Calculated properties

* CuInS2 (Fdd2), I-4 order: GGA-PBEsol (remark: doubtful: it relaxed to a cell whose proportions differ from the given one's by over 8%) volume 20.8 Å³ per atom; vs experiment: CuInS2 (I-42d): volume = 21.20 Å³/atom (diffraction)
* SrMnTeO$_6$ (P312): DD-r²SCANH computed band gap 4.92 eV
* Pd$_2$PtAl$_2$ (C2): GGA-PBEsol computed band gap 0.00 eV
* orthorhombic barium metasilicate, +1.2% biaxial strain in the (001) plane: rigid-ion Morse (force field) energy relative to the unstrained cell 1.497 meV/atom, mean in-plane stress, positive in tension 1.194 GPa
* KNaPuCl$_6$ (Cm): PBEsol+SOC largest spin moment on one atom 3.837 μB, largest orbital moment on one atom, in size 2.924 μB
* LaCoAs (I4$_1$md), on the lattice of LaPtAs: r²SCAN transverse speed of sound in a polycrystal 2.642 km/s, elastic Debye temperature 306.9 K
* NbMoSe$_4$ (Pmma): PET-OMAD-S (machine-learned potential) (remark: doubtful: it includes the strain energy of another functional's geometry) energy relative to the Pmmn order -0.046 meV/atom
* Ir4AgCu (Amm2): GGA-PBEsol density of states within about 0.2 eV of the Fermi level 1.228 states/eV per atom, shear modulus (Hill average) 96.06 GPa, Young's modulus (Hill average) 258.6 GPa, Poisson's ratio (Hill average) 0.346, longitudinal speed of sound in a polycrystal 4.696 km/s, transverse speed of sound in a polycrystal 2.280 km/s
* SnSeO$_5$ (C2/c): BEEF-vdW (remark: doubtful) hole mass (harmonic mean over directions) 3.157 m_e
* Rb$_2$SnPbAsBi (Cm): r²SCAN energy relative to the P3m1 order with 0% unlike pairs 3.909 meV/atom
* SbOBr (P4/nmm): r²SCAN+D4 median energy of the optical transitions 5.462 eV
* Sr3Zr2O7 (I4/mmm): MACE-MPA-0 (machine-learned potential) formation energy -3.28 eV per atom
* TaV2Si6 (C222): PBEsol+DMFT largest lasting moment of a d shell in the paramagnet 0.212 μB, largest instantaneous moment of a d shell 1.840 μB, mass enhancement of the quasiparticles 1.166
* Co7Au2 (P-31m): SevenNet-l3i5 (machine-learned potential) formation energy 0.21 eV per atom
* CdO (cadmium oxide) (P6$_3$mc), at 4 GPa: HSE computed band gap 1.04 eV; vs experiment: CdO (phase not stated) at ambient pressure: optical gap = 2.1 eV (table mostly from optical gaps)
* TiAu$_6$In (C2/m): optB88-vdW density of states within about 0.2 eV of the Fermi level 0.370 states/eV per atom
* Sc$_2$Rh$_4$Zn$_2$B (I4/mmm): GGA-PBEsol density of states within about 0.2 eV of the Fermi level 0.421 states/eV per atom
* V$_9$Cu (Cmmm): r²SCAN density of states within about 0.2 eV of the Fermi level 1.385 states/eV per atom
* RbKPb2P2 (P3m1): MGGAC hole mass (harmonic mean over directions) 0.575 m_e
* In2Te2ClBr (Cm): revM06 computed band gap 3.70 eV
* Mg$_2$Hg$_2$ZnSe$_5$ (Imm2): r²SCAN formation energy -0.83 eV per atom
* MgC$_2$ (magnesium acetylide) (P4$_2$/mnm), +3% biaxial strain in the (100) plane, other dimensions held: GGA-PBEsol (remark: doubtful) hole mass (harmonic mean over directions) 1.448 m_e
* SrBi2TiO6 (R3), at 6 GPa: SG4 (remark: doubtful) electron effective mass 1.48 electron masses
* TiPd2Ag4 (C2/m), at 5 GPa: EAM (force field) (remark: doubtful: it relaxed to a cell whose proportions differ from the given one's by over 8%) volume 15.9 Å³ per atom
* InFeTa$_2$O$_8$ (Cm): HSE largest spin moment on one atom 4.247 μB
* FeZn$_5$Cd (Ama2): SevenNet-l3i5 (machine-learned potential) shear modulus (Hill average) 26.36 GPa, Young's modulus (Hill average) 71.94 GPa, Poisson's ratio (Hill average) 0.365, longitudinal speed of sound in a polycrystal 4.059 km/s, transverse speed of sound in a polycrystal 1.873 km/s, elastic Debye temperature 251.3 K
* NiZnAs (F$\bar{4}$3m): r²SCAN bulk modulus 115 GPa
* HfTe$_2$ (hafnium ditelluride) (P6$_3$mc), -1.6% biaxial strain in the (0001) plane: rev-vdW-DF2 volume 29.8 Å³ per atom
* Zr$_3$Co$_3$Zn$_2$Hg (Amm2): SevenNet-l3i5 (machine-learned potential) volume 16.3 Å³ per atom
* AgBi$_2$ (P$\bar{3}$m1), on the lattice of HgBi2: vdW-DF2 (remark: doubtful: it relaxed to a cell whose proportions differ from the given one's by over 8%) density of states within about 0.2 eV of the Fermi level 0.716 states/eV per atom, mean Fermi velocity 5.825 10⁵ m/s
* Ga$_2$Al$_2$AsSb$_3$ (Fmm2): PET-OMat-S (machine-learned potential) volume 28.4 Å³ per atom
* NbIr$_2$ (Cmcm), on the lattice of CrIr2: LDA (VWN) density of states within about 0.2 eV of the Fermi level 0.720 states/eV per atom